compound	space group	system	functional	remark	result	experiment
CdZnS2	P-4m2	+1.2% biaxial strain in the (001) plane	PET-OMAD-S+D3(BJ) (machine-learned potential)	-	lowest optical phonon at the zone centre (negative if imaginary) 67.44 cm⁻¹	-
Pt2Ga3	P-3m1	on the lattice of Pt2Al3	GGA-PBEsol	-	density of states within about 0.2 eV of the Fermi level 0.228 states/eV per atom; Drude plasma energy (mean over directions) 5.258 eV; Drude plasma energy (in the basal plane) 5.757 eV; Drude plasma energy (along c) 4.082 eV; resistivity times mean free path, ρλ (mean over directions) 16.44 10⁻¹⁶ Ω m²; resistivity times mean free path, ρλ (in the basal plane) 14.20 10⁻¹⁶ Ω m²	-
tetragonal CuAl₃	I4/mmm	-	DFT-LDA	-	density of states within about 0.2 eV of the Fermi level 0.330 states/eV per atom; mean Fermi velocity 12.87 10⁵ m/s	-
Cr	Im-3m	at 8 GPa	GGA-PBE	-	density of states within about 0.2 eV of the Fermi level 0.682 states/eV per atom; mean Fermi velocity 5.334 10⁵ m/s; shear modulus (Hill average) 134.9 GPa; Young's modulus (Hill average) 350.6 GPa; elastic constant C11 540.9 GPa; elastic constant C12 167.8 GPa	Cr (Im-3m) at ambient pressure: Young's modulus 279 GPa (293 K), C12 67.8 GPa (single crystal, 293 K); Cr (bcc, Im-3m) at ambient pressure: shear modulus 117 GPa, C11 350 GPa (single crystal, 298 K)
fluorite-type platinum dialuminide	Fm3̄m	(110) in-plane biaxial strain of +3%	PET-OMAD-S (machine-learned potential)	-	volume 17 Å³/atom	unstrained PtAl2 (Fm-3m): volume 17.20 Å³/atom (diffraction)
nitratine (sodium nitrate)	-	-	PET-OMAD-S (machine-learned potential)	-	shear modulus (Hill average) 15.28 GPa; Young's modulus (Hill average) 38.85 GPa; elastic constant C11 60.12 GPa; elastic constant C12 21.46 GPa; elastic constant C13 17.33 GPa; elastic constant C33 33.73 GPa	shear modulus 12 GPa (nitratine, single crystal, 298 K, isotropic average), C11 54.6 GPa (nitratine, single crystal, 298 K), C12 21.01 GPa (ultrasonic), C13 19.3 GPa (nitratine, single crystal, 298 K), C33 37.4 GPa (soda niter, single crystal, 298 K)
rock-salt lithium bromide	-	-	GGA-PBE	-	bulk modulus 26 GPa	bulk modulus 24.27 GPa (NaCl structure, Murnaghan fit to 45 kbar, piston displacement compression)
trigonal TiNb₂	P3̄m1	-	DFT-LDA	-	density of states within about 0.2 eV of the Fermi level 1.424 states/eV per atom; mean Fermi velocity 2.779 10⁵ m/s	-
alpha-GeTe	R3m	+0.8% biaxial strain in the (0001) plane	r2SCAN meta-GGA	-	volume 28 Å³/atom	unstrained GeTe (Fm-3m): volume 27.27 Å³/atom (diffraction)
hexagonal TaNbN₂	P6̄m2	-	PET-OMat-S (machine-learned potential)	-	elastic constant C44 194.2 GPa; Poisson's ratio (Hill average) 0.231; longitudinal speed of sound in a polycrystal 7.399 km/s; transverse speed of sound in a polycrystal 4.379 km/s; elastic Debye temperature 648.9 K	-
B1 lanthanum phosphide	-	under 4 GPa	GGA-PBEsol	-	bulk modulus 93 GPa	LaP (Fm-3m) at ambient pressure: bulk modulus 67 GPa
cubic Li (lithium metal)	Im3̄m	(001) in-plane biaxial strain of +1.6%	GGA-PBEsol	-	density 0.572 g/cm³; mean distance to the nearest neighbour 2.971 Å; shortest distance from Li to its first shell of neighbours 2.971 Å; longest distance from Li to its first shell of neighbours 2.971 Å; strain normal to the (001) plane -3.578 %	unstrained Li (Im-3m): density 0.534 g/cm³ (at STP)
tetragonal Ta₂Si (ditantalum silicide)	I4/mcm	under 16 GPa	GGA-PBEsol	-	resistivity times mean free path, ρλ (along c) 14.59 10⁻¹⁶ Ω m²	-
trigonal LaAl₂Ge₂	P3̄m1	under uniaxial strain of +2% in the [0001] direction	r2SCAN meta-GGA	-	density of states within about 0.2 eV of the Fermi level 0.358 states/eV per atom; Drude plasma energy (mean over directions) 4.323 eV; Drude plasma energy (in the basal plane) 5.083 eV; Drude plasma energy (along c) 2.097 eV; resistivity times mean free path, ρλ (mean over directions) 18.28 10⁻¹⁶ Ω m²; resistivity times mean free path, ρλ (in the basal plane) 13.47 10⁻¹⁶ Ω m²	-
hexagonal Be (beryllium)	P6₃/mmc	-	PET-OMAD-S (machine-learned potential)	-	shear modulus (Hill average) 133.7 GPa; Young's modulus (Hill average) 292.1 GPa; elastic constant C11 280.2 GPa; elastic constant C12 39.34 GPa; elastic constant C13 32.05 GPa; elastic constant C33 308.3 GPa	shear modulus 138 GPa (polycrystal, 298 K), Young's modulus 310 GPa (fibre), C11 288.8 GPa (hcp, single crystal, 298 K, adiabatic), C12 26.7 GPa (hcp, single crystal), C13 14 GPa (hcp, single crystal, 298 K), C33 336.4 GPa (hcp, single crystal, 298 K)
HgMgS2	R3m	-	DFT-LDA	-	volume 23 Å³/atom	-
IrCuAl2	P4/mmm	-	DFT-LDA	-	elastic Debye temperature 414.4 K	-
body-centered cubic tantalum	-	-	GGA-PBEsol	-	density of states within about 0.2 eV of the Fermi level 1.301 states/eV per atom; mean Fermi velocity 6.159 10⁵ m/s; shear modulus (Hill average) 71.38 GPa; Young's modulus (Hill average) 192.3 GPa; elastic constant C11 291.0 GPa; elastic constant C12 169.3 GPa	shear modulus 70 GPa, Young's modulus 186 GPa (body-centered cubic, 298 K), C11 260.23 GPa (cubic, single crystal, 298 K), C12 157.4 GPa (single crystal, 300 K, adiabatic)
tetragonal AlMo₃	P4/mmm	-	EAM (force field)	doubtful: it relaxed to a cell whose proportions differ from the given one's by over 8%	shear modulus (Hill average) 79.96 GPa; Young's modulus (Hill average) 208.3 GPa; elastic constant C11 301.8 GPa; elastic constant C12 119.7 GPa; elastic constant C13 121.8 GPa; elastic constant C33 257.6 GPa	-
MgGeN2	P3m1	-0.75% biaxial strain in the (0001) plane	SevenNet-l3i5 (machine-learned potential)	-	energy relative to the unstrained cell 1.356 meV/atom; mean in-plane stress, positive in tension -2.397 GPa	-
pyrite-type platinum diphosphide	Pa3̄	-	GGA-PBEsol	without LO-TO splitting	highest zone-center phonon 494 cm-1	-
ZrVC2	P4/mmm	-	PET-OMat-S (machine-learned potential)	-	lowest optical phonon at the zone centre (negative if imaginary) 203.3 cm⁻¹	-
ZnO (zinc oxide)	-	(0001) in-plane biaxial strain of +2.4%	HSE06+D3(BJ)	-	calculated band gap 2.5 eV	unstrained ZnO (wurtzite, P63mc): band gap 3.4 eV (300 K)
Mg2ZnO3	I4/mmm	+1.5% biaxial strain in the (001) plane	HSE06@PBE	-	calculated smallest direct gap 4.939 eV	-